First-principles data

According to PW91, a sheet of PtSe2 (remark: without LO-TO splitting) has a top optical phonon of 223 cm⁻¹.

At the DFT (PBEsol) level, titanium nickel stannide (space group F-43m) (lattice parameters set to HfNiSn values) (remark: without LO-TO splitting) shows a top optical phonon of 216 cm⁻¹. In the lab, unstrained TiNiSn (F-43m) shows a highest zone-centre phonon of 255 cm⁻¹ (Raman spectroscopy).

At the PET-OMat-S (machine-learned potential) level, an isolated sheet of cupric telluride (in-plane ε_xx = ε_yy = +1.5%) (remark: without LO-TO splitting) shows a top optical phonon of 186 cm⁻¹.

At the DFT (PBEsol) level, zinc blende beryllium selenide (space group F-43m) (+2% strain along the [110] axis, no transverse cell relaxation) (remark: without LO-TO splitting) shows a top optical phonon of 502 cm⁻¹. In the lab, BeSe (F-43m) shows a highest zone-centre phonon of 501 cm⁻¹ (film, Raman scattering).

According to DFT (r2SCAN), SnGeSi6 (space group P-42m) (external pressure of 2 GPa) (remark: without LO-TO splitting) has a top optical phonon of 488 cm⁻¹.

At the DFT (r2SCAN) level, lonsdaleite germanium (remark: without LO-TO splitting) shows a top optical phonon of 300 cm⁻¹. Experiment gives it a highest zone-centre phonon of 299 cm⁻¹ (4-layer polytype, powder, Raman).

According to EAM (force field), Pt3Pd2Ni2 (space group R3m) (remark: without LO-TO splitting) has a top optical phonon of 250 cm⁻¹.

According to DFT (r2SCAN), Cs4Au6S5 (space group P31m) (+1.5% strain along the [0001] axis, no transverse cell relaxation) (remark: without LO-TO splitting) has a top optical phonon of 349 cm⁻¹.

According to RPBE+D3, wurtzite cadmium monosulfide (remark: without LO-TO splitting) has a top optical phonon of 284 cm⁻¹. In the lab, CdS (F-43m) shows a highest zone-centre phonon of 246 cm⁻¹ (film, 4.1 nm, 100 K, in situ resonant Raman).

According to DFT (PBE), HfSnO4 (space group Cmmm) (under uniaxial strain of -1% in the [010] direction) (remark: without LO-TO splitting) has a top optical phonon of 749 cm⁻¹.

According to PBE+D3(BJ), gray As (space group R-3m) (remark: without LO-TO splitting) has a top optical phonon of 238 cm⁻¹. In experiments on it, the highest zone-centre phonon is 255.7 cm⁻¹ (single crystal, Raman scattering at room temperature).

At the DFT (PBE) level, Sc2AlN3 (space group P-3m1) (remark: without LO-TO splitting) shows a top optical phonon of 685 cm⁻¹.

According to DFT-LDA, CaCdO2 (space group P4/mmm) (+3.6% biaxial strain in the (001) plane) (remark: without LO-TO splitting) has a top optical phonon of 455 cm⁻¹.

According to DFT (PBEsol), SrCdZnAs2 (space group P3m1) (+3% (0001) biaxial strain) (remark: without LO-TO splitting) has a top optical phonon of 176 cm⁻¹.

At the DFT (r2SCAN) level, α-GeTe (space group R3m) (-2.4% biaxial strain in the (10-10) plane) (remark: without LO-TO splitting) shows a top optical phonon of 163 cm⁻¹. As measured, unstrained GeTe (rhombohedral, R3m) has a highest zone-centre phonon of 122 cm⁻¹ (A1 mode, Raman).

According to DFT (PBEsol), tantalum monoarsenide (space group I41md) (remark: without LO-TO splitting) has a top optical phonon of 256 cm⁻¹. As measured, it has a highest zone-centre phonon of 260.9 cm⁻¹ (non-centrosymmetric body-centred tetragonal, single crystal, 300 K, polarized Raman scattering).

At the DFT (PBEsol) level, diamond (carbon) (remark: without LO-TO splitting) shows a top optical phonon of 1306 cm⁻¹. Measurements on it find a highest zone-centre phonon of 1332 cm⁻¹ (diamond, single crystal, T2g, Raman).

At the vdW-DF2 level, In2SbBi (space group P4mm) (external pressure of 6 GPa) (remark: without LO-TO splitting) shows a top optical phonon of 122 cm⁻¹.

According to DFT (PBEsol), ScCr2 (space group P63/mmc) (remark: without LO-TO splitting) has a top optical phonon of 308 cm⁻¹.

At the PBE+D3 level, rock salt sodium iodide (remark: without LO-TO splitting) shows a top optical phonon of 114 cm⁻¹. In experiments on NaI (Fm-3m), the highest zone-centre phonon is 115 cm⁻¹ (film, far-infrared transmission).

According to MACE-MPA-0 (machine-learned potential), PrPd2Sb2 (space group I4/mmm) (remark: without LO-TO splitting) has a top optical phonon of 192 cm⁻¹.

According to MACE-MPA-0+D3(BJ) (machine-learned potential), t-tellurium (+2.4% strain along the [1-100] axis, no transverse cell relaxation) (remark: doubtful: it relaxed to a cell whose proportions differ from the given one's by over 8%; without LO-TO splitting) has a top optical phonon of 92 cm⁻¹. In the lab, unstrained Te (P3221) shows a highest zone-centre phonon of 141 cm⁻¹ (Raman at room temperature).

According to PET-MAD-S 1.6 (machine-learned potential), cubic cadmium(II) telluride (under uniaxial strain of -3% in the [111] direction) (remark: without LO-TO splitting) has a top optical phonon of 139 cm⁻¹. Measurements on unstrained CdTe (F-43m) find a highest zone-centre phonon of 141 cm⁻¹ (Raman scattering).

At the DFT (r2SCAN) level, MgCd5Te6 (space group P3m1) (remark: without LO-TO splitting) shows a top optical phonon of 262 cm⁻¹.

According to DFT (PBE), GeHf2N4 (space group I-42d) (remark: without LO-TO splitting) has a top optical phonon of 764 cm⁻¹.

At the DFT (PBE) level, delta-tungsten monocarbide (remark: without LO-TO splitting) shows a top optical phonon of 606 cm⁻¹.

At the MACE-MPA-0 (machine-learned potential) level, ZrNiSi4 (space group R-3m) (remark: without LO-TO splitting) shows a top optical phonon of 370 cm⁻¹.

At the PET-OMat-S (machine-learned potential) level, ZrNi6Ge3Si3 (space group P-6m2) (remark: without LO-TO splitting) shows a top optical phonon of 411 cm⁻¹.

According to DFT (PBE), rock salt titanium(IV) carbide (space group Fm-3m) (external pressure of 3 GPa) (remark: without LO-TO splitting) has a top optical phonon of 525 cm⁻¹.

At the DFT (PBEsol) level, BiIn3O6 (space group R3) (remark: without LO-TO splitting) shows a top optical phonon of 573 cm⁻¹.

At the PET-OMat-S (machine-learned potential) level, Ni3Ru2Al3 (space group Pmm2) (remark: without LO-TO splitting) shows a top optical phonon of 382 cm⁻¹.

At the PET-MAD-S 1.6+D3(BJ) (machine-learned potential) level, AgBiF4 (space group R-3m) (remark: without LO-TO splitting) shows a top optical phonon of 424 cm⁻¹.